DFT results

formula	symmetry	system	functional	result	experimental value
hexagonal Gd2O3 (0001)	No. 164	film thickness 17.5 Å	GGA-PBEsol	E_surf 0.86 J/m2	-
wurtzite AlN	No. 186	-	GGA-PBEsol	formation energy per atom -1.52 eV atom⁻¹	formation enthalpy -318 kJ/mol (298 K, Kubaschewski thermochemical tables)
InSe	Pnnm	-	GGA-PBE	volume per atom 28.8 Å3/atom	-
half-Heusler FeNbSb	-	point defect Pb_Sb, 1 in every 8 substituted	r²SCAN	cell parameter a 5.939 angstrom; ⟨d⟩ from the doped site to its 4 NNs 2.622 angstrom; relative variation of the volume per atom 0.768 %	-
Hf3Ta5C5	Cm	-	GGA-PBEsol	ρ_calc 14.20 g/cc; avg. NN distance rNN 2.183 angstrom; cell parameter a 10.88 angstrom; b 6.275 angstrom; c-axis lattice parameter 6.234 angstrom; β angle of the conventional unit cell 124.5 degrees	-
orthorhombic CrB	-	point defect O_B, 1 in every 12 substituted	r²SCAN	density of states N(E) averaged over approximately EF ± 0.4 eV 0.623 states/eV per atom	-
zincblende GaAs	No. 216	-	GGA-PBE	volume per atom 24.0 Å3/atom	volume 22.59 Å³/atom (diffraction)
GaSe	C2/m	sheet, 3 layers	r²SCAN	CBM depth below vacuum 3.75 eV	GaSe (phase not stated): electron affinity 3.35 eV